Q: What does r2SCAN meta-GGA give for Nb4GaC3 (P6_3/mmc) ((0001) in-plane biaxial strain of -0.8%)?
A: The cell volume per atom is 13 A^3/atom.

Task: estimate the r2SCAN meta-GGA result for FeV2Si2 (P4/mbm) (remark: doubtful).
Answer: cell volume per atom 13 A^3/atom

Task: estimate the r2SCAN meta-GGA result for MoAs2 (Cmc2_1) (at 12 gigapascals).
Answer: cell volume per atom 16 A^3/atom
In the lab, MoAs2 (C2) at ambient pressure shows a volume of 16.77 Å³/atom (diffraction).

Q: What does HSE06 hybrid DFT give for In6WO12 (R-3) (-0.75% biaxial strain in the (11-20) plane)?
A: The cell volume per atom is 12 A^3/atom.
Experimentally, unstrained In6WO12 (R-3) has a volume of 12.19 Å³/atom (diffraction).